| crystal | space group | system | expt. | theory | result |
|---|---|---|---|---|---|
| L21 MnCo2Ge | - | -4.5% biaxial strain in the (001) plane, other dimensions held | unstrained MnCo2Ge (Fm-3m): ordered moment 3.25 μB (for Mn, XMCD) | r2SCAN+rVV10 | DOS within ~0.2 eV of EF 0.262 states/eV per atom; average band velocity magnitude at EF 6.036 10⁵ m/s; spin polarisation in the vicinity of the Fermi level 97.07 %; maximum site-projected spin moment 3.085 μ_B; strain energy Es 80.00 meV per atom; average of the two in-plane principal stresses (tension taken as positive) -28.01 GPa |
| full-Heusler Co2FeSi | - | -2.4% uniaxial strain along [001] | unstrained Co2FeSi (L2_1 full Heusler, Fm-3m): ordered moment 2.6 μB (for Fe, 300 K, XMCD at L2) | r2SCAN+SOC | DOS within ~0.2 eV of EF 0.227 states/eV per atom; maximum site-projected spin moment 3.082 μ_B; largest magnitude of the atomic orbital moment μL 0.038 μ_B |
| Si5C3Ge2 | I-4m2 | - | - | HSE | DOS within ~0.2 eV of EF 0.128 states/eV per atom |
| Ru-Pt-Ga-Al compound RuPtGaAl | F-43m | - | - | HISS | DOS within ~0.2 eV of EF 0.214 states/eV per atom; average band velocity magnitude at EF 5.203 10⁵ m/s; G_VRH 102.0 GPa; Young's modulus (Voigt–Reuss–Hill average) 267.5 GPa; C11 352.1 GPa; C12 177.4 GPa |
| Ta-Cr compound Ta3Cr5 | P4/mmm | - | - | r²SCAN | DOS within ~0.2 eV of EF 0.589 states/eV per atom |
| LaCr2Si2C | P4/mmm | -0.5% uniaxial strain along [001] | - | rMS-RPBEl | DOS within ~0.2 eV of EF 0.548 states/eV per atom; strain energy Es 0.302 meV per atom; tension-positive uniaxial stress -1.392 GPa |
| Ru-Ni-Ag compound Ru2Ni3Ag | P4/mmm | on the lattice of Fe2Ni3Ag | - | PBEsol+SOC | DOS within ~0.2 eV of EF 1.227 states/eV per atom |
| Cu2Ga2S3Te | P3m1 | - | - | rVV10 | DOS within ~0.2 eV of EF 0.349 states/eV per atom |
| MoFe2GaN | P4/mmm | - | - | r2SCAN+SOC | DOS within ~0.2 eV of EF 0.453 states/eV per atom; maximum site-projected spin moment 2.331 μ_B; largest magnitude of the atomic orbital moment μL 0.045 μ_B |
| PtRh | R-3m | - | - | BEEF-vdW | DOS within ~0.2 eV of EF 1.884 states/eV per atom; average band velocity magnitude at EF 3.863 10⁵ m/s |
| yttrium aluminum carbide Y6Al2C | Fm-3m | on the lattice of Y6Al2O | - | WC | DOS within ~0.2 eV of EF 0.652 states/eV per atom |
| Nb2Ru3Al | Cmmm | - | - | r²SCAN | DOS within ~0.2 eV of EF 0.562 states/eV per atom; polarization-averaged intraband plasma energy 3.754 eV; direction-averaged ρλ 15.34 10⁻¹⁶ Ω m² |
| TaMo2S5Se | P3m1 | - | - | vdW-DF2 | DOS within ~0.2 eV of EF 0.326 states/eV per atom |
| Mg-Ga compound MgGa | Cmcm | - | - | MS0 | DOS within ~0.2 eV of EF 0.345 states/eV per atom; average band velocity magnitude at EF 10.31 10⁵ m/s |
| SnGe4C | I-4m2 | at 1 GPa | - | LDA | DOS within ~0.2 eV of EF 0.156 states/eV per atom |
| Rh-Cu compound RhCu3 | Cmmm | - | - | TM | DOS within ~0.2 eV of EF 0.711 states/eV per atom; average band velocity magnitude at EF 3.880 10⁵ m/s |
| Mn2InGa | P4/mmm | on the lattice of Ti2InGa | - | r2SCAN-L | DOS within ~0.2 eV of EF 0.793 states/eV per atom; average band velocity magnitude at EF 3.649 10⁵ m/s; spin polarisation in the vicinity of the Fermi level -39.25 %; maximum site-projected spin moment 3.511 μ_B |
| YAgAl | P-62m | - | - | HSE | DOS within ~0.2 eV of EF 0.474 states/eV per atom |
| TiGeSi | P4/mmm | on the lattice of WGeSi | - | HISS+SOC | DOS within ~0.2 eV of EF 0.592 states/eV per atom |
| Hf6TeSe3 | Amm2 | on the lattice of Ti6TeSe3 | - | LDA | DOS within ~0.2 eV of EF 0.405 states/eV per atom |
| vanadium tetraphosphide | C2/c | -2.4% biaxial strain in the (100) plane, other dimensions held | - | HSE | DOS within ~0.2 eV of EF 0.288 states/eV per atom; strain energy Es 16.85 meV per atom; average of the two in-plane principal stresses (tension taken as positive) -7.822 GPa |
| HfAuAgZn | F-43m | - | - | HSE | DOS within ~0.2 eV of EF 0.286 states/eV per atom; average band velocity magnitude at EF 7.468 10⁵ m/s; G_VRH 29.37 GPa; Young's modulus (Voigt–Reuss–Hill average) 82.07 GPa; C11 144.9 GPa; C12 126.9 GPa |
| WC-type tantalum monocarbide | - | +3.38% shear strain between [11-20] and [1-100] | - | WC | DOS within ~0.2 eV of EF 0.828 states/eV per atom; average band velocity magnitude at EF 3.677 10⁵ m/s |
| gallium indium arsenide GaIn3As4 | P2/m | at 6 GPa | - | r²SCAN | DOS within ~0.2 eV of EF 0.325 states/eV per atom |